Calculated properties

crystal, space group, system, functional, remark, result, measured
Fe₅Al₄Si, #166, -, revTPSS, -, density 6.18 g/cm3; DOS at the Fermi level 0.84 per eV per atom, -
Ba₇B₄S₁₃, #15, -, HSEsol, -, volume 25.1 Å³ per atom, volume = 25.84 Å³/atom (diffraction)
CuCd₂GaTe₄, #121, -, r2SCAN+rVV10, -, calculated minimum direct band gap 0.78 eV, -
Ti₄Co₇Ge₆, #229, -, DFT (r2SCAN), -, site magnetic moment (max.) 1.06 μB; saturation magnetisation μ_0M_s 0.05 T; absolute spin polarisation at the Fermi level 88 %; min(E_non-FM) − EFM -19 meV per magnetic atom, -
CuAu-ordered GaAlAs2, P-4m2, -, r2SCANh, without LO-TO splitting, maximum zone-center phonon frequency (no LO-TO splitting) 379 cm-1, -
ilmenite-type silver bismuthate, -, -, DFT (r2SCAN), -, volume 14.7 Å³ per atom, volume = 14.81 Å³/atom (diffraction)
Ti₂VO₄, #43, -, r2SCAN+U, -, "MFP above which phonons contribute half of κL at room temperature from the Boltzmann transport equation with r²SCAN+U 40.4 nm; four-phonon contribution to the total scattering rate of heat-carrying phonons at room temperature (BTE, r2SCAN+U) 2.8 %", -
AgZnGaS₃, #9, -, DFT (r2SCAN), -, volume 20.9 Å³ per atom, -
ordered Mg₀.₇₅Zn₀.₂₅Te, #121, "temperature: 900, bands: hse06, carriers: holes, doping: 19", strained cells' stresses (r2SCAN), -, longitudinal elastic modulus (AMSET input) 61 GPa, -
AlGeSe3, P-31m, -, hybrid DFT (HSE06), -, calculated energy gap 2.08 eV, -
MAX-phase Ti₂GaC, -, -, "phonons alone in r2SCAN, at 300 K", -, "r2SCAN electron mean free path at room temperature, including any spin-orbit correction 11.7 nm; resistivity due to electron-phonon scattering at room temperature 14.70 μΩ-cm", -
SmCdGa, #189, -, DFT (r2SCAN), -, volume 22.9 Å³ per atom, -
Ga₂Ge₄O₁₀(O₂), #2, (001) face, r2SCAN+rVV10, -, γ_surf 0.17 J/m2, -
TbPtIn, #189, -, "Meep, on r2SCAN", -, wire-grid polarisation extinction ratio for 193 nm light 14.4 dB; transmittance of the wire-grid polariser at a wavelength of 193 nm 26 %, -
CaMg₃(CO₃)₄, #148, temperature: 300, DFT (r2SCAN), -, "κL,c(300 K) from DFT (r2SCAN) + phonon BTE 6.15 W/(m K)", -
ordered CdTe₀.₂₅Se₀.₇₅, #160, -, r2SCAN+rVV10, -, G 14 GPa; E-modulus 39 GPa, -
alpha-Ga2O3, R-3c, -, PBE0, -, net magnetization 0.00 μB per atom, -
Lu₂MgS₄ thiospinel, -, -, r2SCAN0, -, net magnetization 0.00 μB per atom, -
Ca5Ga6O14, Cmc21, -, Boltzmann equation in r2SCAN, -, "proportion of κL due to wave-like phonon tunnelling at room temperature (Boltzmann equation, r2SCAN) 32.82 %; mean relative phonon linewidth at room temperature (r2SCAN) 3.0 %", -
Bi₆TaO₁₂, #148, -, DFT (r2SCAN), -, G 31 GPa; E-modulus 81 GPa, -
LaSc3ZrSe8, R-3m, -, "a learned potential, quasi-harmonic to first order, on a structure that the potential relaxed and DFT didn't", -, "direction-averaged linear CTE at room temperature (MLIP) 8.0 ppm/°C; MLIP-predicted mean CLTE, 300 K to 1000 K 8.4 ppm/°C; thermodynamic Grüneisen parameter at room temperature computed with a machine-learned interatomic potential 0.799; MLIP-predicted isochoric thermal pressure coefficient at room temperature 1.16 MPa/K; a-axis CTE at room temperature (MLIP) 9.3 ppm/°C; MLIP-predicted axial thermal expansion coefficient αb at room temperature 9.3 ppm/°C", -
ScAlO3, R-3, temperature: 300, DFT (r2SCAN), -, "κL,c(300 K) from DFT (r2SCAN) + phonon BTE 15.26 W/(m K)", -
4H-zinc sulphide, -, -, DFT (r2SCAN), -, "largest eigenvalue of κ_lat (r2SCAN, phonon BTE, T = 300 K) 31.35 W/(m K)", -
LiNbO3-type zinc metatitanate, #161, -, DFT (r2SCAN), -, calculated energy gap 3.28 eV, ZnTiO3 (R-3): band gap = 3.1 eV